Computed values

PET-MAD-S 1.6 (machine-learned potential) gives neutral fluorine at an interstitial site (F_i) in zinc-blende Sn0.5Ge0.5 (32-atom supercell, Sn-rich conditions) a defect formation enthalpy ΔH_f of -2.10 eV. DFT-PBEsol gives an A-type cerium(III) oxide(0001) slab (thickness t = 11.9 Å) a spin polarization near the Fermi level of 97.64 % and a largest on-site spin moment of 0.913 Bohr magnetons. revTPSS predicts that a neutral O interstitial in Bi3SbSTe5 (P1) (30-atom cell, from the pure elements) (remark: doubtful: it includes the strain energy of another functional's geometry) has a defect formation enthalpy ΔH_f of -0.62 eV. DFT-PBE gives a Cd2Hg2ZnTe5(11-20) slab (R3m, no. 160) (thickness t = 6.9 Å) an E_surf of 0.17 J m⁻². MEAM (force field) gives omega-phase titanium a volume of 17.7 Å^3/atom. Experimentally, Ti (P63/mmc) has a volume of 17.66 Å³/atom (diffraction). DFT-PBEsol gives Mg2SnSiN4 (Pc, no. 7) (remark: doubtful) a directionally averaged hole effective mass (harmonic mean) of 1.948 m_0. DFT-PBEsol predicts that a corundum-type indium oxide(0001) slab (thickness t = 4.8 Å) has an average nearest-neighbor distance of 2.031 angstrom, a film thickness (nucleus to nucleus) of 3.125 angstrom and a minimum interatomic distance of 1.999 angstrom. DFT-PBE gives a PbCdSTe(11-20) slab (R3m, no. 160) (thickness t = 4.3 Å) an ionization energy of 5.28 eV.